DFT-r2SCAN gives Fe₂CaSi₂ [I4/mmm, No. 139] a maximum magnetic moment on an individual atom of 2.35 μ_B, a magnetization of 0.00 T, a Fermi-level spin polarization magnitude of 0.0 % and an energy gain of the FM state over the most stable alternative spin configuration of -8 meV per magnetic atom.
DFT-r2SCAN predicts that A15 triniobium germanide (remark: the magnetic order is undecided) has a maximum magnetic moment on an individual atom of 0.09 μ_B, a magnetization of 0.09 T, a Fermi-level spin polarization magnitude of 9 % and an energy gain of the FM state over the most stable alternative spin configuration of 1 meV per magnetic atom.
Measurements on UBi2 (P4/nmm) find an ordered moment of 2.1 μB (for U, 80 K). r2SCAN+rVV10 gives UBi2 [P4/nmm] a maximum magnetic moment on an individual atom of 2.49 μ_B, a magnetization of 0.00 T, a Fermi-level spin polarization magnitude of 0.0 % and an energy gain of the FM state over the most stable alternative spin configuration of -41 meV per magnetic atom.
r2SCAN+U gives NiCuF₅ [P-1, No. 2] a maximum magnetic moment on an individual atom of 1.64 μ_B, a magnetization of 0.00 T and an energy gain of the FM state over the most stable alternative spin configuration of -91 meV per magnetic atom.
When EuRu2As2 (I4/mmm) is measured, the saturation moment per atom is 1.352 μB (polycrystal, 2 K, SQUID magnetometry in 10 kOe). DFT-r2SCAN gives EuRu2As2 [I4/mmm] a maximum magnetic moment on an individual atom of 6.82 μ_B, a magnetization of 0.86 T, a Fermi-level spin polarization magnitude of 32 % and an energy gain of the FM state over the most stable alternative spin configuration of 11 meV per magnetic atom.
DFT-PBE predicts that Cu₃Ba₂Cs₂F₁₂ [C2/m, No. 12] has a maximum magnetic moment on an individual atom of 0.71 μ_B, a magnetization of 0.11 T and an energy gain of the FM state over the most stable alternative spin configuration of 4 meV per magnetic atom.
r2SCAN+rVV10 gives GdTe₂O₅Cl [Cmcm, No. 63] a maximum magnetic moment on an individual atom of 6.91 μ_B, a magnetization of 0.49 T and an energy gain of the FM state over the most stable alternative spin configuration of 0.0 meV per magnetic atom.
DFT-r2SCAN gives BaSrTc2O6 [P4/mmm] a maximum magnetic moment on an individual atom of 1.45 μ_B, a magnetization of 0.00 T and an energy gain of the FM state over the most stable alternative spin configuration of -423 meV per magnetic atom.
DFT-r2SCAN predicts that titanium(III) oxyfluoride (TiOF) [Pmmn, No. 59] (remark: the magnetic order is undecided) has a maximum magnetic moment on an individual atom of 0.71 μ_B, a magnetization of 0.00 T, a Fermi-level spin polarization magnitude of 0.0 % and an energy gain of the FM state over the most stable alternative spin configuration of -0.9 meV per magnetic atom.
DFT-r2SCAN gives CuF4 [Fdd2] a maximum magnetic moment on an individual atom of 0.55 μ_B, a magnetization of 0.00 T and an energy gain of the FM state over the most stable alternative spin configuration of -4 meV per magnetic atom.
r2SCAN+U gives potassium chromite (KCrO₂) [Fd-3m, No. 227] a maximum magnetic moment on an individual atom of 2.57 μ_B, a magnetization of 0.73 T and an energy gain of the FM state over the most stable alternative spin configuration of 8 meV per magnetic atom.
DFT-PBE predicts that U3VSb5 [P63/mcm] has a maximum magnetic moment on an individual atom of 2.27 μ_B, a magnetization of 0.48 T, a Fermi-level spin polarization magnitude of 86 % and an energy gain of the FM state over the most stable alternative spin configuration of 15 meV per magnetic atom.
DFT-r2SCAN predicts that Tl₂PdBa₅ [Fmmm, No. 69] has a maximum magnetic moment on an individual atom of 0.15 μ_B, a magnetization of 0.03 T, a Fermi-level spin polarization magnitude of 60 % and an energy gain of the FM state over the most stable alternative spin configuration of 29 meV per magnetic atom.
r2SCAN+U gives Li3FeSiO5 [C2] a maximum magnetic moment on an individual atom of 3.85 μ_B, a magnetization of 0.00 T and an energy gain of the FM state over the most stable alternative spin configuration of -165 meV per magnetic atom.
DFT-r2SCAN gives TcPtF₆ [C2/m, No. 12] a maximum magnetic moment on an individual atom of 1.60 μ_B, a magnetization of 0.00 T and an energy gain of the FM state over the most stable alternative spin configuration of -4 meV per magnetic atom.
Measurements on LuFe4Ge2 (Pnnm) find an ordered moment of 0.44 μB (orthorhombic low-temperature phase, powder, for Fe, neutron diffraction). DFT-r2SCAN predicts that LuFe4Ge2 [Pnnm] has a maximum magnetic moment on an individual atom of 2.64 μ_B, a magnetization of 1.09 T and a Fermi-level spin polarization magnitude of 9 %.
DFT-r2SCAN predicts that Be₂GdGeSi [I4mm, No. 107] has a maximum magnetic moment on an individual atom of 7.09 μ_B, a magnetization of 0.00 T, a Fermi-level spin polarization magnitude of 0.0 % and an energy gain of the FM state over the most stable alternative spin configuration of -27 meV per magnetic atom.
DFT-r2SCAN predicts that NiCeGeN [P4/nmm, No. 129] has a maximum magnetic moment on an individual atom of 0.75 μ_B, a magnetization of 0.00 T, a Fermi-level spin polarization magnitude of 0.0 % and an energy gain of the FM state over the most stable alternative spin configuration of -15 meV per magnetic atom.
r2SCAN+rVV10 gives CuAl2Cl8 [C2/m] (remark: the magnetic order is undecided) a maximum magnetic moment on an individual atom of 0.58 μ_B, a magnetization of 0.04 T and an energy gain of the FM state over the most stable alternative spin configuration of 0.0 meV per magnetic atom.
Experiment gives La3Ni2O7 (Cmcm) an ordered moment of 0.66 μB (powder, for Ni, 4 K, muon spin rotation). r2SCAN+U predicts that LNO327 (La₃Ni₂O₇) [I4/mmm, No. 139] (remark: the magnetic order is undecided) has a maximum magnetic moment on an individual atom of 1.42 μ_B, a magnetization of 0.23 T, a Fermi-level spin polarization magnitude of 100 % and an energy gain of the FM state over the most stable alternative spin configuration of 0.0 meV per magnetic atom.
DFT-r2SCAN predicts that FeHf₂P₂ [P6₃/mmc, No. 194] has a maximum magnetic moment on an individual atom of 1.27 μ_B, a magnetization of 0.00 T, a Fermi-level spin polarization magnitude of 0.0 % and an energy gain of the FM state over the most stable alternative spin configuration of -16 meV per magnetic atom.
r2SCAN+U predicts that NiNa₂IO₆ [P1, No. 1] (remark: the magnetic order is undecided) has a maximum magnetic moment on an individual atom of 1.04 μ_B, a magnetization of 0.10 T and an energy gain of the FM state over the most stable alternative spin configuration of 0.0 meV per magnetic atom.
DFT-r2SCAN predicts that EuRaLi₂H₆ [P4/mmm, No. 123] has a maximum magnetic moment on an individual atom of 6.79 μ_B, a magnetization of 0.67 T and an energy gain of the FM state over the most stable alternative spin configuration of 1 meV per magnetic atom.
DFT-r2SCAN predicts that Re₂EuSi₂ [I4/mmm, No. 139] has a maximum magnetic moment on an individual atom of 6.69 μ_B, a magnetization of 0.88 T, a Fermi-level spin polarization magnitude of 26 % and an energy gain of the FM state over the most stable alternative spin configuration of 29 meV per magnetic atom.
DFT-r2SCAN gives Co8Pt [I4/mmm] a maximum magnetic moment on an individual atom of 2.01 μ_B, a magnetization of 1.75 T, a Fermi-level spin polarization magnitude of 62 % and an energy gain of the FM state over the most stable alternative spin configuration of 235 meV per magnetic atom.
DFT-r2SCAN predicts that FeMn₂NaO₆ [Pmc2₁, No. 26] has a maximum magnetic moment on an individual atom of 3.85 μ_B, a magnetization of 0.00 T and an energy gain of the FM state over the most stable alternative spin configuration of -72 meV per magnetic atom.
DFT-r2SCAN predicts that Li3Ag2F12 [Cmm2] has a maximum magnetic moment on an individual atom of 0.38 μ_B, a magnetization of 0.00 T, a Fermi-level spin polarization magnitude of 0.0 % and an energy gain of the FM state over the most stable alternative spin configuration of -8.6 meV per magnetic atom.
DFT-r2SCAN predicts that BaCo2S2 [I4/mmm] (remark: the magnetic order is undecided) has a maximum magnetic moment on an individual atom of 1.90 μ_B, a magnetization of 0.51 T, a Fermi-level spin polarization magnitude of 96 % and an energy gain of the FM state over the most stable alternative spin configuration of 4 meV per magnetic atom.
DFT-r2SCAN gives TiU₂O₆ [Ccce, No. 68] (remark: the magnetic order is undecided) a maximum magnetic moment on an individual atom of 1.67 μ_B, a magnetization of 0.41 T and an energy gain of the FM state over the most stable alternative spin configuration of 0.0 meV per magnetic atom.
r2SCAN+rVV10 predicts that NaCuMnTe2 [P3m1] has a maximum magnetic moment on an individual atom of 4.19 μ_B, a magnetization of 0.00 T and an energy gain of the FM state over the most stable alternative spin configuration of -86 meV per magnetic atom.
DFT-r2SCAN gives LiCuFe2Te2S2 [P2221] a maximum magnetic moment on an individual atom of 3.36 μ_B, a magnetization of 0.00 T and an energy gain of the FM state over the most stable alternative spin configuration of -356.6 meV per magnetic atom.
r2SCAN+rVV10 gives Cr₃Mn₂Li₃Se₈ [P-3m1, No. 164] a maximum magnetic moment on an individual atom of 4.31 μ_B, a magnetization of 0.36 T and an energy gain of the FM state over the most stable alternative spin configuration of -46 meV per magnetic atom.